{"compound": "W3MoS7Se", "space_group": "P3m1, no. 156", "system": "+2% biaxial strain in the (0001) plane", "method": "DFT (LDA)", "atomic volume [Å^3/atom]": 18.0}
{"compound": "simple cubic elemental silicon", "system": "at 2.5 GPa", "method": "DFT (LDA)", "atomic volume [Å^3/atom]": 15.4, "measured": "Si (Fd-3m) at ambient pressure: volume = 20.02 Å³/atom (298 K, diffraction)"}
{"compound": "AuIn3", "space_group": "C2/m, no. 12", "system": "-0.75% biaxial strain in the (001) plane", "method": "PET-MAD-S 1.6 (machine-learned potential)", "remark": "doubtful: it relaxed to a cell whose proportions differ from the given one's by over 8%", "atomic volume [Å^3/atom]": 24.6}
{"compound": "CsPbClBr2", "space_group": "P4/mmm, no. 123", "system": "-4.5% uniaxial strain along [100]", "method": "PBE+D3(BJ)", "atomic volume [Å^3/atom]": 38.5}
{"compound": "Ti2PbSnO6", "space_group": "Pmm2, no. 25", "method": "DFT-PBE", "atomic volume [Å^3/atom]": 20.5}
{"compound": "Al8P7As", "space_group": "Pmm2, no. 25", "system": "-1% uniaxial strain along [010]", "method": "DFT-PBE", "atomic volume [Å^3/atom]": 21.1}
{"compound": "SnPSe3", "space_group": "C2/m, no. 12", "method": "rev-vdW-DF2", "atomic volume [Å^3/atom]": 28.4, "measured": "SnPSe3 (P21/c): volume = 25.23 Å³/atom (diffraction)"}
{"compound": "WAl5", "space_group": "P6_322, no. 182", "method": "CHGNet 0.3.0 (machine-learned potential)", "atomic volume [Å^3/atom]": 15.6}
{"compound": "GaAl2As3", "space_group": "P3m1", "method": "PBE+D3(BJ)", "atomic volume [Å^3/atom]": 22.9}
{"compound": "SnGeSi2O8", "space_group": "Pmmm", "method": "SevenNet-0 (machine-learned potential)", "atomic volume [Å^3/atom]": 9.6}
{"compound": "Na2La2SbCl5", "space_group": "I4/mmm, no. 139", "method": "SevenNet-l3i5+D3(BJ) (machine-learned potential)", "atomic volume [Å^3/atom]": 33.0}
{"compound": "Ru2Ni2GeSi", "space_group": "P-6m2, no. 187", "method": "DFT-PBE", "atomic volume [Å^3/atom]": 12.6}